Within HSE, SrLiBi in P-6m2 is found to have a calculated minimum vertical band gap of 0.938 eV.
Within rVV10, orthorhombic Sb$_2$S$_3$ is found to have a calculated minimum vertical band gap of 1.247 eV. In experiments on it, the smallest direct gap is 1.72 eV (single crystal, direct, optical absorption).
Ga$_2$O$_3$ (gallium oxide) in R$\bar{3}$ was studied in B1WC, where its calculated minimum vertical band gap equals 4.567 eV. When Ga2O3 (β, C2/m) is measured, the smallest direct gap is 4.9 eV (ARPES).
Within HSE, BaTiO$_3$ (barium titanium oxide) in C222$_1$ is found to have a calculated minimum vertical band gap of 3.687 eV. Experiment gives BaTiO3 (tetragonal, P4mm) a smallest direct gap of 3.05 eV (single crystal, 298 K, from k^2 extrapolation, optical absorption edge).
Within HSE, Be2Sn2P3Sb in C2 is found to have a calculated minimum vertical band gap of 1.126 eV.
Within GGA-PBEsol, Rb$_2$Mg$_2$AsSb in P4mm is found to have a calculated minimum vertical band gap of 1.040 eV.
Within WC, Mg$_3$ZnO$_4$ (magnesium zinc oxide) in Pm$\bar{3}$m (-1.5% [111] uniaxial strain) is found to have a calculated minimum vertical band gap of 3.252 eV.
KGaGe (potassium gallium germanide) in P6$_3$/mmc was studied in LDA, where its calculated minimum vertical band gap equals 0.340 eV.
BaAl$_2$C$_2$ (barium aluminum carbide) in P$\bar{3}$m1 was studied in HSE (remark: doubtful), where its calculated minimum vertical band gap equals 0.828 eV.
MgZn3Te4 in P-43m (+1.5% biaxial strain in the (110) plane) was studied in DD-RSH-CAM, where its calculated minimum vertical band gap equals 2.517 eV. Experimentally, unstrained MgZn3Te4 (alloy, F-43m) has a band gap of 2.4 eV (UV-vis-NIR transmittance).
Within GW (G₀W₀@HSE06), KSc2BiO6 in R3 (at 8 GPa) is found to have a calculated minimum vertical band gap of 3.755 eV.
ScIn$_2$N$_3$ (scandium indium nitride) in P3m1 (-1% (0001) biaxial strain) was studied in DD-RSH-CAM, where its calculated minimum vertical band gap equals 1.630 eV.